First-principles data

TaCuGe2 in P4/nmm, neutral Ta vacancy, 32-atom cell, from the pure elements by r²SCAN+SOC (remark: doubtful: it includes the strain energy of another functional's geometry) → formation energy E_f 1.68 eV
Mg2Ag3In in Cmmm, No. 65 by r²SCAN → DOS near EF (about ±0.4 eV) 0.211 states/eV per atom
L12 MnPt3 in Pm-3m, Pd substituting for Pt, 1 in 24 by r²SCAN-L → DOS near EF (about ±0.4 eV) 0.788 states/eV per atom, spin polarization near EF 22.59 %, total spin moment ms of the cell 34.35 Bohr magnetons, maximum site-projected spin moment 3.863 Bohr magnetons
Ba2BiNbO6 in R3, No. 146, neutral Ba vacancy (site 2 of 2), vs. pure elements, 30 atoms/cell by MACE-MPA-0 (machine-learned potential) → formation energy E_f 5.39 eV
Ti6Ga2As in P-62m, No. 189 by MACE-MPA-0 (machine-learned potential) → Voigt–Reuss–Hill shear modulus 56.54 GPa, Hill Young's modulus EH 147.9 GPa, elastic tensor component C11 197.8 GPa, elastic tensor component C12 85.39 GPa, elastic tensor component C13 105.0 GPa, elastic tensor component C33 167.5 GPa
BaMgGaSn2 in I-4m2, No. 119 by MS0 → DOS near EF (about ±0.2 eV) 0.453 states/eV per atom
(100) BaInGa2Ge surface in C2, No. 5, 4.8 Å slab by r²SCAN (remark: doubtful) → DOS near EF (about ±0.2 eV) 0.829 states/eV per atom
TlAt (thallium astatide) in Fm-3m, No. 225, (001) slab, 3.5 Å slab by HISS → computed VBM–CBM gap 3.02 eV
MnBiO4, thin film exposing the (110) face, about 8 Å thick, orientation given in the ordered crystal's axes, with sulfur in place of the outermost oxygen by r²SCAN → net spin moment 0.33 μB per atom
LiFeW2O8 in C2/c, No. 15, Sn substituting for Fe, site fraction 1/4 by vdW-DF2 (remark: not the ground state) → total spin moment ms of the cell 14 Bohr magnetons, maximum site-projected spin moment 3.835 Bohr magnetons
Hf3Ti2Ge3 in P63/mcm, Bi substituting for Ge, 1 in 12 by GGA-PBEsol → ΔE_sub 1.99 eV
In4GaAlSb6 in C2, No. 5, Si substituting for In (site 2 of 4), site fraction 1/12 by HSE06 → ΔE_sub 1.05 eV
V2P (divanadium phosphide) in Pnma, No. 62, Nb substituting for vanadium (13-fold site), 12.5% Nb substitution by WC → DOS near EF (about ±0.4 eV) 0.806 states/eV per atom
(10-10) IrCo4Pt surface in P-3m1, No. 164, 11.3 Å slab by HSE06 → net spin moment 1.54 μB per atom
V3C2 in P4/mbm, No. 127 by HSE06 → θD^el 861.9 K
(100) Mg3WRh4 surface in I4/mmm, No. 139, 4.3 Å slab by WC → computed VBM–CBM gap 0.00 eV
(100) Cs3Rb2I5 surface in C2/m, No. 12, 15.3 Å slab by mBEEF → ionization potential (IP) 5.28 eV
(110) WPtNi surface in I4mm, No. 107, 5.8 Å slab by r²SCAN → ⟨dNN⟩ 2.573 Å, film thickness (nucleus to nucleus) 3.954 Å, minimum distance between any two atoms 2.487 Å
Si4GeCSn2 in Pm, No. 6 by HSE06 → DOS near EF (about ±0.4 eV) 0.062 states/eV per atom
(100) BaIrNiSi2 surface in I-4m2, No. 119, 8.0 Å slab by r²SCAN → surface energy γ 1.16 J/m²
K3B6O10Cl (KBOC) in R3m, No. 160 by r²SCAN → unit-cell edge length a 10.07 Å, unit-cell parameter c 8.868 Å [lab value: a = 10.075, c = 8.864 Å (296 K, diffraction)]
(110) tetragonal cerium dicarbide surface in I4/mmm, No. 139, 13.1 Å slab by r²SCAN+D4 → work function φ 2.52 eV [lab value: CeC2 (I4/mmm): work function 2.49 eV]
(100) MgScZr surface in P4/nmm, No. 129, 8.0 Å slab by HISS (remark: doubtful: it includes the strain energy of another functional's geometry) → surface energy γ 1.42 J/m²
(100) SrCo2N2 surface in I4/mcm, No. 140, 9.0 Å slab by PET-OMat-S (machine-learned potential) → surface energy γ 1.84 J/m²